Computed values

Task: estimate the r²SCANh result for GeMnP₂ chalcopyrite (remark: in its own antiferromagnetic order).
Answer: net moment 0.00 μB/atom

Task: estimate the r²SCAN0 result for Br₂CuO₂Sr₂ [I4/mmm] (remark: in its own antiferromagnetic order).
Answer: net moment 0.00 μB/atom

Task: estimate the GGA-PBE result for Ga₄Mn [Im-3m] (remark: in its own antiferromagnetic order).
Answer: net moment 0.00 μB/atom

Q: What does RPBE give for Cr₂FeO₄ [Fd-3m]?
A: The net moment is 0.29 μB/atom.
When it is measured, the saturation moment per atom is 0.11 μB (spinel).

Task: estimate the revPBE result for CdI2-type Cl₂Ti (remark: in its own antiferromagnetic order).
Answer: net moment 0.00 μB/atom

Q: What does AM05 give for Cr₂HgSe₄ [Fd-3m]?
A: The net moment is 0.86 μB/atom.
In the lab, it shows a saturation moment per atom of 0.806 μB (spinel).

Task: estimate the r²SCAN+D3 result for Ba₂GdInTe₅ [Cmc2₁] (remark: in its own antiferromagnetic order).
Answer: net moment 0.00 μB/atom

Task: estimate the revTPSS result for full-Heusler GeRu₂V.
Answer: net moment 0.25 μB/atom

Task: estimate the HSE06+D3 result for MgCr2O4 [Cmcm] (remark: in its own antiferromagnetic order).
Answer: net moment 0.00 μB/atom

Task: estimate the HSEsol result for K3Mo10O30 [C2/m].
Answer: net moment 0.02 μB/atom

Task: estimate the r²SCAN+rVV10 result for CeSn₃ [Pm-3m] (remark: in its own antiferromagnetic order).
Answer: net moment 0.00 μB/atom

Task: estimate the BLYP result for Fe₃Y [R-3m].
Answer: net moment 1.43 μB/atom
When it is measured, the saturation moment per atom is 1.31 μB.

Q: What does MS2 give for Heusler AlMn₂V?
A: The net moment is 0.50 μB/atom.
When it is measured, the saturation moment per atom is 0.485 μB (full Heusler, 5 K, magnetisation).

Task: estimate the GGA-PBE result for wolframite-type MnMoO₄ [P2/c] (remark: in its own antiferromagnetic order).
Answer: net moment 0.00 μB/atom

Task: estimate the LDA result for Co₃V [P6₃/mmc].
Answer: net moment 0.00 μB/atom

Task: estimate the PBE+D3 result for ferrite (Fe).
Answer: net moment 2.13 μB/atom
As measured, it has a saturation moment per atom of 2.22 μB (ground state).

Q: What does r²SCAN-L give for GaMo4S8 [F-43m]?
A: The net moment is 0.08 μB/atom.

Task: estimate the MS2 result for Si₃U [Pm-3m].
Answer: net moment 0.00 μB/atom

Task: estimate the optB86b-vdW result for EuCdGeSe4 [Ama2] (remark: in its own antiferromagnetic order).
Answer: net moment 0.00 μB/atom

Q: What does vdW-DF-cx give for FeB-type LaSi [Pnma]?
A: The net moment is 0.00 μB/atom.

Task: estimate the GGA-PBEsol result for B₃Cd₄GdO₁₀ [Cm].
Answer: net moment 0.39 μB/atom

Q: What does RPBE give for filled skutterudite EuOs₄Sb₁₂?
A: The net moment is 0.36 μB/atom.
Experiment gives it a saturation moment per atom of 0.3529 μB (1.8 K, magnetisation).

Q: What does RPBE give for B₂Ni₃O₆ kotoite (remark: in its own antiferromagnetic order)?
A: The net moment is 0.00 μB/atom.

Q: What does rev-vdW-DF2 give for C15 Fe₂Lu [Fd-3m]?
A: The net moment is 0.96 μB/atom.
Experimentally, Fe2Lu (Fd-3m) has a saturation moment per atom of 0.95 μB (lower end of the range 2.85-3.00 quoted from two earlier measurements).

Q: What does BLYP give for BaGd₂O₅Zn [Pnma]?
A: The net moment is 0.00 μB/atom.

Q: What does rVV10 give for MnSO4 [Cmcm] (remark: in its own antiferromagnetic order)?
A: The net moment is 0.00 μB/atom.

Q: What does rev-vdW-DF2 give for potassium red bronze (KMo₃O₉)?
A: The net moment is 0.00 μB/atom.

Q: What does rev-vdW-DF2 give for EuCdGeS4 [Ama2] (remark: in its own antiferromagnetic order)?
A: The net moment is 0.00 μB/atom.

Task: estimate the r²SCAN+rVV10 result for Heusler GaNi₂Ti [Fm-3m].
Answer: net moment 0.00 μB/atom

Q: What does revTPSS give for Cl₃Ta [C2/m]?
A: The net moment is 0.00 μB/atom.

Task: estimate the OFR2 result for B19 PdTi.
Answer: net moment 0.00 μB/atom

Q: What does GGA-PBEsol give for hcp Sc [P6₃/mmc]?
A: The net moment is 0.00 μB/atom.